| formula | symmetry | case | functional | remark | result | expt. |
|---|---|---|---|---|---|---|
| CdRuFe2 | Fm-3m | - | LDA | - | magnetization M 1.53 μ_B/atom | - |
| PbZnLa2Si2 | Imm2 | - | PBEsol | - | crystallographic density Dx 7.063 g/cm³; average nearest-neighbor distance 2.691 angstrom; lattice parameter a 4.254 angstrom; b-axis length 4.500 angstrom; unit-cell edge length c 14.90 angstrom; mean distance between the zinc site and the 3 closest atoms 2.362 angstrom | - |
| ordered Ge0.5Si0.5O2 | C2/c | - | HSE06@PBE | - | calculated VBM–CBM gap 6.09 eV | - |
| TiSi2C3 | P3m1 | - | PET-MAD-S 1.6 (machine-learned potential) | - | average volume per atom 11.2 Å³ per atom | - |
| HgCdSeTe | P3m1 | - | LDA | - | formation energy from the elements -0.22 eV/atom | - |
| Al4GaInN6 | Cm | - | PET-MAD-S 1.6 (machine-learned potential) | - | formation energy from the elements -1.19 eV/atom | - |
| SnTiBa2O6 | Amm2 | - | WC | doubtful | hole conductivity effective mass (directional harmonic mean) 1.086 m_e | - |
| CrFeCoAg | F-43m | - | r2SCAN | - | magnetization M 2.07 μ_B/atom | - |
| NaLuO2 | R-3m | at 1.5 GPa | HSEsol | - | calculated direct band gap 2.994 eV | - |
| Zn2Cd3MgS6 | P3m1 | (0001) plane strained biaxially by -1% | PET-OMat-S+D3(BJ) (machine-learned potential) | - | average volume per atom 22.4 Å³ per atom | - |
| wurtzite HgTe | P63mc | (11-20) plane strained biaxially by +1.5% | LDA | - | average volume per atom 34.1 Å³ per atom | unstrained HgTe (F-43m): volume = 33.85 Å³/atom (diffraction) |
| HfSi2O6 | C222 | - | PET-OMAD-S+D3(BJ) (machine-learned potential) | - | average volume per atom 16.8 Å³ per atom | - |
| ordered Ge0.75Si0.25O2 | P2 | applied [001]–[010] shear of +3% | PET-OMat-S+D3(BJ) (machine-learned potential) | - | strain energy Es 3.459 meV/atom; σ_shear 4.109 GPa | - |
| Al4Ni3Rh | P4/mmm | - | PBEsol | - | formation energy from the elements -0.78 eV/atom | - |
| CrRu2Ba3O9 | P63/mmc | - | PBE+U | - | maximum site-projected spin moment 2.800 μ_B | - |
| Mo2Zr3N5 | R-3m | (0001) plane strained biaxially by -1.5% | SCAN | - | average volume per atom 11.0 Å³ per atom | - |
| InGaO3 | R3c | - | HSEsol | - | calculated VBM–CBM gap 3.29 eV | InGaO3 (β-Ga2O3 type, C2/m): band gap = 3.3 eV (approximate) |
| Ni2PtCo3Fe2 | Pmmm | (001) plane strained biaxially by -3% | PBEsol | - | distance from Ni to its farthest first-shell neighbor 2.557 angstrom; strain perpendicular to the (001) plane 3.683 % | - |
| Al9Cr8Ti13 | R3m | - | PBE | - | average volume per atom 15.6 Å³ per atom | - |
| VSiC2 | P3m1 | on the lattice of MoSiC2 | PBE | - | density of electronic states g(E) within roughly 0.2 eV on either side of the Fermi level 0.548 states/eV per atom | - |
| ordered Sr0.75Ca0.25Se | Cmmm | (001) plane strained biaxially by -2.4% | PBE | - | lattice parameter a 8.585 angstrom; b-axis length 12.14 angstrom; unit-cell edge length c 4.470 angstrom; crystallographic density Dx 4.411 g/cm³; average nearest-neighbor distance 3.020 angstrom; minimum distance from Se to its nearest neighbors 2.975 angstrom | - |
| ordered PbS0.25Se0.75 | P4/mmm | uniaxial [001] strain of -3% | PET-OMat-S (machine-learned potential) | - | average volume per atom 28.6 Å³ per atom | - |
| GeSb2SeTe3 | R3m | +2.4% uniaxial strain along [0001] | r2SCAN | doubtful | density of electronic states g(E) within roughly 0.2 eV on either side of the Fermi level 0.210 states/eV per atom | - |
| ordered Ga0.5Al0.5P | P3m1 | - | PBEsol | - | me* 0.36 m_e | - |
| Ru3CoSi4 | Pm | at 8 GPa | PBE | - | magnetization M 0.05 μ_B/atom | - |
| BAlN2 | P-4m2 | - | GW (G0W0@PBE) | - | calculated direct band gap 4.474 eV | - |
| WZrSe2S2 | P3m1 | - | GFN1-xTB (tight binding) | doubtful: it relaxed to a cell whose proportions differ from the given one's by over 8% | calculated direct band gap 0.422 eV | - |
| TiGeO4 | Pmmm | +2% strain along [100], no Poisson relaxation | HSE06 | - | calculated VBM–CBM gap 2.79 eV | - |
| WZrS3Se | P3m1 | at 2 GPa | GFN1-xTB (tight binding) | doubtful: it relaxed to a cell whose proportions differ from the given one's by over 8% | average volume per atom 18.9 Å³ per atom | - |
| V2Sc2GeSi | P4mm | - | PET-OMat-S (machine-learned potential) | without LO-TO splitting | highest-frequency Γ mode without LO–TO splitting 336 cm^-1 | - |
| NbTaLi2O6 | P4/mmm | - | r2SCAN | doubtful | me* 0.43 m_e | - |
| PtZrSi4 | Amm2 | at 3 GPa | PBEsol | - | average volume per atom 14.9 Å³ per atom | - |